HSE06 predicts that tetragonal LuZrInAl (space group P4mm) has a volume of 21.8 Å³/atom.
r2SCAN predicts that cubic PdTaF<sub>6</sub> (space group Fm-3m) has a volume of 19.7 Å³/atom.
PBEsol gives Mn5Ni (space group P-62m) a volume of 10.3 Å³/atom.
PET-OMat-S (machine-learned potential) gives rhombohedral AuNi<sub>2</sub>IO<sub>6</sub> (space group R3) a volume of 12.1 Å³/atom.
rVV10 gives triclinic C<sub>3</sub>H<sub>7</sub>PO<sub>2</sub> (space group P-1) a volume of 10.1 Å³/atom.
PET-OMAD-S (machine-learned potential) gives cubic CaCu (space group Pm-3m) a volume of 21.4 Å³/atom.
r2SCAN+SOC predicts that tetragonal Nb<sub>3</sub>C<sub>2</sub> (space group P4/mbm) has a volume of 12.1 Å³/atom.
PBEsol gives InB3N3Sb (space group Cm) a volume of 16.0 Å³/atom.
r2SCAN+SOC gives hexagonal Zr<sub>3</sub>Ir<sub>2</sub>RhAl<sub>3</sub> (space group P-62m) a volume of 17.2 Å³/atom.
SevenNet-0 (machine-learned potential) gives YGaF6 (space group Fm-3m) a volume of 17.3 Å³/atom.
PBEsol gives orthorhombic TiW<sub>2</sub>Al<sub>6</sub> (space group C222) (at 9 GPa) a volume of 14.7 Å³/atom.
PBEsol gives Co4Pd3Ni3 (space group P3m1) (+1% uniaxial strain along [11-20]) a volume of 11.9 Å³/atom.
PET-OMat-S (machine-learned potential) gives V4CrS4 (space group I4/m) a volume of 14.0 Å³/atom.
HSE06+D3 predicts that CSe2 (space group Pbcn) has a volume of 34.1 Å³/atom.
SevenNet-0 (machine-learned potential) predicts that monoclinic InGaAl2N4 (space group C2/m) has a volume of 9.8 Å³/atom.
PET-OMAD-S (machine-learned potential) gives V3PtB4 (space group Pmmm) (+1.5% biaxial strain in the (001) plane) a volume of 9.4 Å³/atom.
GFN1-xTB (tight binding) gives 1T-niobium diselenide (+2.4% [11-20] uniaxial strain) a volume of 17.5 Å³/atom. When unstrained NbSe2 (P-6m2) is measured, the volume is 21.56 Å³/atom (diffraction).
MACE-MPA-0 (machine-learned potential) gives monoclinic La<sub>6</sub>SbBi<sub>5</sub> (space group C2/m) (-1.5% [100] uniaxial strain) a volume of 36.6 Å³/atom.
r2SCAN predicts that monoclinic TaAs<sub>2</sub> (tantalum diarsenide) (space group C2/m) has a volume of 18.1 Å³/atom.
PBEsol predicts that Sr3MnN3 (space group P63/m) has a volume of 18.6 Å³/atom.
r2SCAN gives tetragonal Sr<sub>2</sub>NiO<sub>2</sub>ClI (space group I4mm) a volume of 20.7 Å³/atom.
PET-OMat-S (machine-learned potential) gives tetragonal DyCuPb (space group P4<sub>2</sub>22) a volume of 25.6 Å³/atom.
SevenNet-l3i5 (machine-learned potential) predicts that monoclinic La<sub>2</sub>YCu<sub>3</sub>O<sub>6</sub> (space group C2/m) has a volume of 17.5 Å³/atom.
MACE-MPA-0 (machine-learned potential) predicts that tetragonal CuVAl (space group I4mm) has a volume of 13.0 Å³/atom.